DFT results

Q: What does RPBE give for tin selenide (SnSe) (space group P6₃/mmc, No. 194)?
A: The electronic density of states near the Fermi level (within about 0.2 eV) is 0.173 states/eV per atom and the mean magnitude of the group velocity on the Fermi surface is 6.012 10⁵ m/s.

Task: estimate the PET-OMat-S (machine-learned potential) result for TiBrCl (space group Fddd, No. 70).
Answer: highest Gamma-point phonon wavenumber of the calculated cell 221.0 1/cm and E − E(P4/nmm ordering) -1.475 meV per atom

Q: What does GFN1-xTB (tight binding) give for wurtzite aluminum arsenide (space group P6₃mc, No. 186) ((10-10)-plane biaxial strain: +3.6%)?
A: The energy relative to the unstrained structure is 19.95 meV per atom and the mean in-plane normal stress in the tension-positive convention is 3.947 GPa.

Experiment gives unstrained SiC (3-layer polytype, F-43m) a highest zone-centre phonon of 795 cm⁻¹ (Raman).
Task: estimate the non-SCC DFTB (tight binding) result for rock-salt SiC (space group Fm-3m) (+1% biaxial strain in the (001) plane) (remark: without LO-TO splitting).
Answer: highest optical phonon frequency at Γ 866 1/cm

Q: What does PBEsol give for ordered Cd₀.₅Zn₀.₅S (space group R3m, No. 160)?
A: The average volume per atom is 21.8 Å3/atom.

Task: estimate the MACE-MPA-0 (machine-learned potential) result for Ni₅Pd (space group P-3m1, No. 164).
Answer: lowest zone-center optical phonon frequency (negative if imaginary) 31.84 1/cm

Q: What does PET-OMAD-S (machine-learned potential) give for TiMoN₂ (space group P6₃/mmc, No. 194)?
A: The enthalpy of formation is -1.22 eV atom⁻¹.

Q: What does PBEsol give for EuCo₂P₂ (space group I4/mmm, No. 139) (remark: doubtful)?
A: The electronic density of states near the Fermi level (within about 0.2 eV) is 0.946 states/eV per atom and the spin polarization P close to the Fermi level is 54.93 %.

Task: estimate the GFN1-xTB (tight binding) result for SiSn (space group P3m1).
Answer: average volume per atom 27.2 Å3/atom

Task: estimate the r2SCAN result for ZrHf3Si4 (space group Cmc21).
Answer: average volume per atom 17.1 Å3/atom

Q: What does LDA give for ordered Sn₀.₁₂₅Si₀.₈₇₅ (space group Pm, No. 6) ((100)-plane biaxial strain: +1.5%) (remark: without LO-TO splitting)?
A: The highest optical phonon frequency at Γ is 494 1/cm.

Task: estimate the PW91 result for Ga6N5P (space group Cm) (remark: doubtful: it includes the strain energy of another functional's geometry).
Answer: enthalpy of formation -0.46 eV atom⁻¹

When Sb2Te3 (R-3m) is measured, the band gap is 0.3 eV (300 K).
Q: What does r²SCAN+rVV10 give for rhombohedral Sb2Te3 (space group R-3m)?
A: The theoretical energy gap is 0.26 eV.

Task: estimate the mBJ result for Al5P2As2Sb (space group I-4m2) (remark: doubtful).
Answer: electron effective mass m* 0.50 mₑ

Q: What does AM05 give for wurtzite indium antimonide ((10-10)-plane biaxial strain: +2%)?
A: The energy relative to the unstrained structure is 6.267 meV per atom and the mean in-plane normal stress in the tension-positive convention is 1.519 GPa.

Experimentally, unstrained BaTiO3 (Amm2) has a volume of 12.85 Å³/atom (diffraction).
Q: What does PBEsol give for orthorhombic barium titanate ((100)-plane biaxial strain: +2%)?
A: The average volume per atom is 13.2 Å3/atom.